First-principles data

As measured, In0.5Ga0.5N (alloy, wurtzite, P63mc) has a band gap of 1.75 eV (film, 295 K, optical absorption). According to PBE0@PBE, InGaN2 (Cm) (-0.8% uniaxial strain along [100]) has a calculated smallest direct gap of 1.886 eV.
Experimentally, unstrained GaAs (zincblende, F-43m) has a band gap of 1.43 eV. According to HSE06@PBE, GaAs (+2% biaxial strain in (110), no Poisson relaxation) has a calculated band gap of 0.81 eV.
According to GFN1-xTB (tight binding), WMo2ReS8 (P3m1) (+4.5% shear strain between [1-100] and [11-20]) has a density of states within about 0.4 eV of the Fermi level of 0.280 states/eV per atom.
At the LDA level, tetragonal ZnBa3P2S (P4/mmm) shows a formation energy of -1.26 eV per atom.
At the rSCAN level, monoclinic Sn2Ge3Te5 (C2/m) shows a calculated band gap of 0.16 eV.
At the WC level, RuCoNi (P3m1) (+3% biaxial strain in the (0001) plane) shows a net magnetic moment of 0.59 μB per atom.
At the LDA level, hexagonal ZnMgSe2 (P63mc) shows a formation energy of -0.93 eV per atom.
At the LDA level, orthorhombic Sn2SiGe3 (Imm2) (+1% biaxial strain in (001), no Poisson relaxation) shows a density of states within about 0.2 eV of the Fermi level of 0.035 states/eV per atom, an energy relative to the unstrained cell of 2.262 meV/atom and a mean in-plane stress, positive in tension of 1.402 GPa.